Formula & Symmetry & System & Theory & Theoretical band gap [eV] & experiment \\
\hline
NaBaLaBr$_6$ & P3 & - & GGA-PBEsol & 3.11 & - \\
HfS$_2$BrCl & P1 & - & rVV10 & 1.62 & - \\
hexagonal yttrium(III) oxide & P-3m1 & - & revTPSS & 4.24 & Y2O3 (Ia-3): band gap 5.5 eV \\
ordered Ta$_{0.5}$Nb$_{0.5}$W$_{0.5}$Mo$_{1.5}$ & Pm & - & HSE & 0.00 & - \\
Mg$_2$Ni$_3$In & R-3m & - & r2SCAN+rVV10 & 0.00 & - \\
BaLiIn$_3$ & I-4m2 & cell parameters taken from BaZnIn$_3$ & HSE & 0.00 & - \\
Rb$_2$ThAu$_2$Se$_4$ & C2/m & - & HSE & 1.67 & - \\
Pb3Ge2Si & P3m1 & - & HSE & 0.00 & - \\
ZrGeO4 & Cmmm & -0.8% biaxial strain in the (010) plane & LMBJ & 3.16 & - \\
HfRhAs & F-43m & on the lattice of TiRhAs & DFT-LDA & 0.97 & - \\
chalcopyrite silver aluminum disulfide & - & +2.4% equibiaxial strain in (001) & DD-PBE0 & 3.17 & unstrained AgAlS2 (I-42d): band gap 3.19 eV (single crystal, 300 K, thermoreflectance) \\
B$_3$As$_2$Sb & Imm2 & +1.2% equibiaxial strain in (010) & r2SCANh & 1.56 & - \\
NbNi$_2$ & P6/mmm & P = 12 GPa & HSE & 0.00 & - \\
ordered Ba$_{0.75}$Ca$_{0.25}$O & Cmmm & - & B3LYP & 3.61 & - \\
CuGaC$_4$N$_4$ & P-43m & +1.5% uniaxial strain parallel to [111] & HSE & 4.67 & - \\
CaIn$_2$Sn$_2$ & P-3m1 & cell parameters taken from CaIn$_2$Ge$_2$ & HSE & 0.00 & - \\
Y$_3$CuS$_6$ & P-1 & - & r²SCAN & 0.25 & - \\
Ca3ZnO4 & Cmmm & - & r2SCAN+D4 & 3.69 & - \\
TaW2Ti & Imm2 & on the lattice of TaW2Mo & optPBE-vdW & 0.00 & - \\
KRbAuBr$_3$I & Pm & - & HSE & 0.00 & - \\
GaS & R-3m & - & revPBE0 & 3.16 & GaS (3-layer polytype, R-3m): band gap 2.55 eV (film, room-temperature photoluminescence) \\
C$_2$HgN$_2$ & I-42d & - & HSEsol & 5.93 & - \\
HfNbN$_2$ & P-6m2 & superlattice, 1/1 stacking & PBEsol+DMFT & 0.00 & - \\
palladium monosilicide (PdSi) & P2$_1$3 & - & GGA-PBEsol & 0.00 & PdSi (B31, Pnma): band gap 0 eV (a metal, no gap) \\